First-principles data

According to PET-OMat-S (machine-learned potential), ScCo4Al8 [I4/mmm] (+1.6% biaxial strain in the (110) plane, other dimensions held) has an E_strained − E_unstrained of 6.349 meV per atom and an average in-plane stress (tensile positive) of 4.420 GPa.
At the HSE06@PBE level, monoclinic SbTeI (antimony telluroiodide) [P21/c, no. 14] shows a calculated smallest valence-to-conduction band gap at the same k-point of 1.417 eV.
At the DFT-r2SCAN level, rhombohedral NbAgS3 [R3c, no. 161] shows a calculated electronic band gap of 0.60 eV.
According to rev-vdW-DF2, hexagonal SnC (tin carbide) [P-6m2, no. 187] has a N(E) within ~0.2 eV of EF of 0.476 states/eV per atom, a mean magnitude of the group velocity on the Fermi surface of 7.911 10⁵ m/s and an energy difference ΔE with respect to the Imm2 phase of 543.8 meV per atom.
According to DFT-r2SCAN, orthorhombic Ru7Nb5TaTi [Amm2, no. 38] has a N(E) within ~0.4 eV of EF of 0.777 states/eV per atom.
At the DFT-r2SCAN level, hexagonal FeI3O9 [P63, no. 173] shows a largest on-site spin moment of 4.140 μB. Experiment gives FeI3O9 (P63) an ordered moment of 4.08 μB (for Fe, 1.6 K, neutron powder diffraction).
At the PET-OMat-S (machine-learned potential) level, tetragonal InAgKCsCl6 [P4/nmm, no. 129] shows a transverse wave speed cT in a polycrystalline solid of 1.456 km/s and a ΘD (elastic) of 155.6 K.
According to DFT-PBE, Ba3Ti2ZrO9 [Cmmm] has a calculated electronic band gap of 2.04 eV.
At the PBE+D3(BJ) level, InGaSe2 [P-6m2] shows a calculated smallest valence-to-conduction band gap at the same k-point of 0.472 eV.
According to DFT-PBEsol, hexagonal Na6GeS [P-6m2, no. 187] has an average volume per atom of 25.2 Å3/atom.
At the DFT-PBEsol level, Cs2CdSnBr5Cl [Amm2] (at 4 GPa) shows a maximum first-shell Cl–neighbour separation r_max of 2.629 Å and a ΔV/V of -10.84 %.
According to DFT-PBEsol, cubic SnTiCa2O6 [Fm-3m, no. 225] has a density of 4.669 g/cm3, a mean nearest-neighbor separation of 2.103 Å, a unit-cell edge length a of 7.871 Å and an average Ca-site bond length (12 nearest neighbors) of 2.783 Å.
At the PBE+D3(BJ) level, trigonal Hf2SSe2Te [P3m1, no. 156] (P3m1 chemical order, 40% hetero-pairs) shows a N(E) within ~0.4 eV of EF of 0.194 states/eV per atom and an energy difference ΔE with respect to the P3m1 arrangement having 20% dissimilar-atom pairs of 0.077 meV per atom.
According to PET-OMat-S (machine-learned potential), orthorhombic NbTa2TiO8 [Immm, no. 71] ([100] axis strained uniaxially by +3%) has an E_strained − E_unstrained of 5.365 meV per atom and a uniaxial tensile stress (negative in compression) of 4.903 GPa.
According to DFT-PBE, cubic Y2Mg3As4 [P-43m, no. 215] (biaxially strained by +0.75% in the (001) plane) has an average volume per atom of 29.6 Å3/atom.
At the DFT-PBEsol level, KBe2BO3F2 [R32] (started as C2) shows a lowest optical-branch frequency at the BZ center (negative for an imaginary mode) of 78.36 cm-1, an orientationally averaged electronic relative permittivity εr,∞ of 2.221, a mean long-wavelength refractive index of 1.490 and an extraordinary minus ordinary refractive index of -0.092. Experiment gives KBe2BO3F2 (R32) a refractive index of 1.41 (at 400 nm, along c) and a size of the birefringence of 0.088 (at 400 nm, optically negative).
At the r2SCAN+rVV10 level, hexagonal ReSSe [P-6m2, no. 187] shows a N(E) within ~0.2 eV of EF of 0.804 states/eV per atom.
According to DFT-PBE, monoclinic MnSbSe2I [C2/m, no. 12] (spin-restricted) has an average volume per atom of 24.0 Å3/atom. When MnSbSe2I (C2/m) is measured, the volume is 27.15 Å³/atom (153 K, diffraction).
According to HSE06@PBE, monoclinic HgMg2S2Se [Cm, no. 8] has a calculated electronic band gap of 2.66 eV.
According to DFT-r2SCAN, Al2PAs [P-4m2] has a ΔHf of -0.68 eV atom⁻¹.
According to PET-OMat-S (machine-learned potential), monoclinic ordered Sn0.5Ge0.5 [P2/c, no. 13] has an average volume per atom of 23.9 Å3/atom.
According to DFT-PBEsol, rhombohedral Zr4C3N [R-3m, no. 166] (biaxially strained by -0.75% in the (0001) plane) has an average volume per atom of 12.4 Å3/atom.
According to PBE+D3(BJ)+SOC, GaAlN2 [P3m1] has a calculated smallest valence-to-conduction band gap at the same k-point of 2.772 eV.
At the DFT-PBE level, orthorhombic Mo2TiZrSi4 [Pmm2, no. 25] shows a calculated electronic band gap of 0.00 eV.
At the PBE+D4 level, tetragonal ordered Mg0.25Zn0.75O [I-42m, no. 121] shows an electron effective mass m* of 0.21 m_e.
According to PET-OMat-S (machine-learned potential), zinc-blende ZnSe has a longitudinal sound velocity vl (polycrystalline) of 4.273 km/s, a transverse wave speed cT in a polycrystalline solid of 2.338 km/s and a ΘD (elastic) of 270.4 K. Measurements on ZnSe (F-43m) find a longitudinal speed of sound of 4.37 km/s, a transverse speed of sound of 2.46 km/s and a Debye temperature of 289 K (calorimetric, low-temperature heat capacity).
At the PBE0 level, tetragonal GeBi2S2Te2 [I-4m2, no. 119] shows a calculated electronic band gap of 0.56 eV.
According to DFT (LDA), trigonal Zr2HfS6 [P-3m1, no. 164] has a density of 5.673 g/cm3, a mean nearest-neighbor separation of 2.517 Å, a unit-cell edge length a of 4.662 Å, a lattice parameter c of 8.602 Å and an average S-site bond length (4 nearest neighbors) of 2.666 Å.
At the DFT-PBEsol level, tetragonal Al2AsPO8 [I-4, no. 82] shows an average volume per atom of 16.0 Å3/atom.
At the DFT-PBE level, orthorhombic SnZr4Hf3 [Pmm2, no. 25] ([001] axis strained uniaxially by +1.5%) shows an average volume per atom of 22.9 Å3/atom.
According to DFT (LDA), BaLaFe2O6 [Fm-3m] has a ΔHf of -2.54 eV atom⁻¹.
According to DFT-PBE, RuPt2Ni [P4/mmm] (-2.4% uniaxial strain along [110]) has a N(E) within ~0.2 eV of EF of 1.589 states/eV per atom, an E_strained − E_unstrained of 10.08 meV per atom and a uniaxial tensile stress (negative in compression) of -9.957 GPa.